DFT results

Q: What does r2SCAN+rVV10 give for Zr(OH)2F2·5H2O in #13?
A: The calculated band gap is 5.6 eV.

Q: What does vdW-DF3-opt2 give for TaSeS in P63mc?
A: The density is 7.99 g/cm³, the energy above competing phases is 1 meV/atom and the states at Fermi level is 0.84 per eV per atom.

Task: estimate the r2SCAN+rVV10 result for sulphotsumoite (Bi3STe2).
Answer: density 7.83 g/cm³, energy above competing phases 53 meV/atom, cohesive energy 2.85 eV/atom and states at Fermi level 0.03 per eV per atom
In experiments on it, the density is 8.03 g/cm³ (sulphotsumoite, from X-ray cell).

Q: What does r²SCAN give for Ag2Sr3Te2 in #166?
A: The magnetic moment is 0.0 μB per atom.

Q: What does r²SCAN give for C2O10SY2 in #43?
A: The magnetic moment is 0.0 μB per atom.

Q: What does HSE06 give for beta-N2SZr2?
A: The calculated least direct gap is 2.63 eV.

Q: What does r²SCAN give for Ag2F8SrZr in #97?
A: The formation energy is -3.1 eV per atom.

Q: What does r²SCAN give for AlCsSi in #129?
A: The magnetic moment is 0.0 μB per atom.

Q: What does HSE06 give for Br4CaZn in #88?
A: The calculated band gap is 4.6 eV.

Q: What does HSE06 give for CdI2-type GeI2 in #164?
A: The calculated least direct gap is 2.67 eV.
Experiment gives it a band gap of 2.59 eV (optical measurement).

Task: estimate the r²SCAN result for BLi2NaO3 in #44.
Answer: density 2.44 g/cm³ and cohesive energy 5.02 eV/atom
When BLi2NaO3 (P21/c) is measured, the density is 2.28 g/cm³ (single crystal, directly measured density).

Task: estimate the r²SCAN result for CaSn3Te4 in Pm-3m.
Answer: formation energy -0.7 eV per atom

Q: What does r2SCAN+rVV10 give for AgGe2SbTe4 in R3m?
A: The density is 6.74 g/cm³ and the cohesive energy is 3.07 eV/atom.

Q: What does HSE06 give for F2Hg in #136?
A: The calculated band gap is 2.8 eV.

Task: estimate the HSE06 result for Cd4BeS5 in I-4.
Answer: volume 23 Å³ per atom

Q: What does PBEsol give for PPt3Tl in #99?
A: The density is 15.47 g/cm³ and the states at Fermi level is 0.19 per eV per atom.

Q: What does r²SCAN give for Cs2PbSe2 in #15?
A: The volume is 44 Å³ per atom.

Q: What does PBEsol give for MgNi3Si7 in #167?
A: The formation energy is -0.3 eV per atom.

Task: estimate the PBEsol result for Pd5HgP in P4/mmm.
Answer: volume 15 Å³ per atom

Q: What does r²SCAN give for H2Pd5Sc in #65?
A: The density is 9.81 g/cm³, the energy above competing phases is -1 meV/atom, the cohesive energy is 4.15 eV/atom and the states at Fermi level is 0.23 per eV per atom.

Task: estimate the r²SCAN result for O2Zr in #113.
Answer: formation energy -3.7 eV per atom
Measurements on O2Zr (α, monoclinic, P21/c) find a formation enthalpy of -263.04 kcal/mol (single crystal, 298.15 K).

Task: estimate the r²SCAN result for As5CuGe3Mg in #1.
Answer: magnetic moment 0.0 μB per atom

Task: estimate the r²SCAN result for CsPb4Pt3 in #166.
Answer: spin polarisation of the current, negative for the minority spin 0.0 %, lowest plasma frequency of any direction 0.88 eV, highest plasma frequency of any direction 3.30 eV, resistivity times mean free path 35.2 10⁻¹⁶ Ω m², resistivity times mean free path, along the best axis 24.4 10⁻¹⁶ Ω m² and resistivity times mean free path, along the worst axis 295.4 10⁻¹⁶ Ω m²

Q: What does r²SCAN give for Mg3Ga in I4/mmm?
A: The width of the hyperbolic range of photon energy is 0.00 eV, the chroma C* is 1, the lightness L* is 93, the redness a* is 1, the yellowness b* is 0.00 and the least plasma energy over polarisations is 5.75 eV.